How well do first-principles methods describe PrZnPO (R-3m)?

Lattice constant c
- experiment: 31.054 Å
- calculated, GGA-PBEsol: 30.52 Å

Lattice constant a
- experiment: 3.986 Å
- calculated, GGA-PBEsol: 3.914 Å